Simulation summary

r2SCAN+rVV10 run on orthorhombic lead(II) bromide finished: E_form = -1.05 eV atom⁻¹ [expt.: formation enthalpy = -278.7 kJ/mol, or -0.9628 eV/atom (standard enthalpy quoted from a thermochemical table)]
vdW-DF3-opt2 run on barium gallium tin selenide Ba4Ga4SnSe12 (space group P-421c, tetragonal) finished: V/N = 28.8 Å3/atom [expt.: volume = 28.69 Å³/atom (153 K, diffraction)]
BEEF-vdW run on NiAs-type nickel monosulfide finished: E_form = -0.24 eV atom⁻¹ [expt.: formation enthalpy = -92.8 kJ/mol, or -0.481 eV/atom (NiAs type, 298 K)]
LDA run on corundum-type Mg4Nb2O9 finished: unit-cell parameter a = 5.105 Å, unit-cell parameter c = 13.834 Å [expt.: a = 5.161, c = 14.028 Å (diffraction)]
HSE06 run on Cs2AgF4 (space group Cmce), on the r2SCAN structure finished: computed energy band gap = 2.44 eV [expt.: Cs2AgF4 (phase not stated): optical gap = 2.2 eV (optical absorption)]
r²SCAN run on C15 Co2Ta (space group Fd-3m, cubic) finished: E_form = -0.10 eV atom⁻¹
GGA-PBEsol run on aluminum tribromide (space group P21/c, monoclinic) (remark: it relaxed far from the starting structure) finished: E_form = -1.06 eV atom⁻¹ [expt.: formation enthalpy = -527.2 kJ/mol (monoclinic, 298 K)]
PBE+D3 run on potassium titanyl arsenate (space group Pna21, orthorhombic) finished: unit-cell parameter a = 13.185 Å, b-axis length = 6.605 Å, unit-cell parameter c = 10.794 Å [expt.: a = 13.103, b = 6.558, c = 10.746 Å (293 K, diffraction, on the paper's own axes)]
revPBE run on wurtz-kesterite Li2Se4SnZn finished: E_form = -0.80 eV atom⁻¹
HSE06 with spin-orbit coupling run on Re4Si7 (space group Cm), on the r2SCAN structure finished: computed smallest valence-to-conduction band separation at the same k-point = 0.36 eV [expt.: ReSi1.75 (alloy, triclinic, P1): smallest direct gap = 0.36 eV (298 K, optical measurements)]
r²SCAN run on potassium hexaboride (space group Pm-3m, cubic) finished: E_form = -0.08 eV atom⁻¹
r²SCAN run on C40 vanadium disilicide (space group P6422, hexagonal) finished: unit-cell parameter a = 4.530 Å, unit-cell parameter c = 6.325 Å [expt.: a = 4.572 Å (hexagonal)]
GGA-PBE run on rock-salt europium(II) telluride (remark: without LO-TO splitting) finished: top zone-centre optical mode = 109 1/cm [expt.: EuTe (Fm-3m): highest zone-centre phonon = 110 cm⁻¹ (at 5 K, by far-infrared transmission, on a film)]
r2SCAN0 run on CeNaP2Se6 (space group P21/c, monoclinic) finished: E_form = -1.04 eV atom⁻¹
r2SCAN+D4 run on monoclinic Cu2GeS3 (space group Cc) finished: V/N = 18.0 Å3/atom
HSE06+D3 run on CCoTS (space group I-42m, tetragonal) (remark: D3 may have made this false) finished: unit-cell parameter a = 5.344 Å, unit-cell parameter c = 10.703 Å [expt.: a = 5.402, c = 10.805 Å (stannite, 300 K)]
r²SCAN run on barium zinc oxysulfide (space group Cmcm, orthorhombic) finished: E_form = -2.03 eV atom⁻¹
r2SCANh run on Rb(H2SeO3)(HSeO3) (space group P212121) finished: E_form = -1.09 eV atom⁻¹
PBE0 run on carlinite (thallous sulfide) finished: computed smallest valence-to-conduction band separation at the same k-point = 2.29 eV [expt.: band gap = 1.12 eV (anti-CdI2-type superstructure, optical absorption)]
GGA-PBEsol run on half-Heusler BiErPd finished: elastic stiffness coefficient c33 = 147 GPa, elastic stiffness coefficient c44 = 45.1 GPa, elastic stiffness coefficient c66 = 45.1 GPa
PBE0 run on NaO10Te4Y (space group P42/nbc, tetragonal) finished: V/N = 17.1 Å3/atom [expt.: volume = 16.82 Å³/atom (298 K, diffraction)]
r2SCAN, Reuss's bound, as under hydrostatic pressure run on 3R-cuprous chromite finished: compression modulus = 160 GPa [expt.: bulk modulus = 156 GPa (delafossite, rhombohedral, powder, high-pressure XRD)]
r²SCAN run on gamma-TiAl (space group P4/mmm) finished: spin moment of titanium = 0.40 μB
vdW-DF2 run on KYbW2O8 (space group C2/c) finished: unit-cell parameter a = 11.014 Å, b-axis length = 10.523 Å, unit-cell parameter c = 7.746 Å, unit-cell angle β = 131.47 °
HSE06 run on tetragonal potassium hydrogen difluoride (remark: the highest polar mode's) finished: ω_TO(Γ) = 1383 1/cm
RPBE run on GdPdBi (space group F-43m) (remark: in its own antiferromagnetic order) finished: magnetic moment = 0.00 Bohr magnetons per atom
r2SCAN+D4 run on heazlewoodite (trinickel disulfide) finished: v_L = 6.06 km s⁻¹, transverse sound velocity v_t = 3.20 km s⁻¹, θ_D = 451 K
LDA run on barium yttrium zinc oxide BaY2ZnO5 (space group Pnma, orthorhombic) finished: unit-cell parameter a = 12.126 Å, b-axis length = 5.616 Å, unit-cell parameter c = 6.949 Å [expt.: a = 12.324, b = 5.706, c = 7.068 Å (diffraction, on the paper's own axes)]
LAK run on hcp thulium (space group P63/mmc, hexagonal) finished: effective isotropic shear modulus μ = 34.4 GPa, E_iso = 83.4 GPa, polycrystalline Poisson's ratio ν = 0.212, elastic stiffness coefficient c11 = 95.3 GPa, elastic stiffness coefficient c12 = 34.0 GPa, elastic stiffness coefficient c13 = 16.4 GPa [expt.: shear modulus = 30.5 GPa (hexagonal), Young's modulus = 73.9 GPa (hcp), Poisson's ratio = 0.213 (298 K), C11 = 92.5 GPa (ultrasonic velocities at room temperature), C12 = 33.5 GPa (ultrasonic velocities at room temperature)]
r2SCAN+D3 run on chalcopyrite cadmium germanium arsenide (space group I-42d, tetragonal) finished: unit-cell parameter a = 5.951 Å, unit-cell parameter c = 11.228 Å [expt.: a = 5.943 Å]
r2SCAN+D3 run on bertrandite (Be4H2O9Si2) finished: unit-cell parameter a = 8.657 Å, b-axis length = 15.095 Å, unit-cell parameter c = 4.544 Å [expt.: a = 8.713, b = 15.268, c = 4.568 Å (diffraction, on the paper's own axes)]
BLYP run on monoclinic thallium gallium diselenide (remark: it relaxed far from the starting structure) finished: V/N = 33.2 Å3/atom [expt.: volume = 28.00 Å³/atom (diffraction)]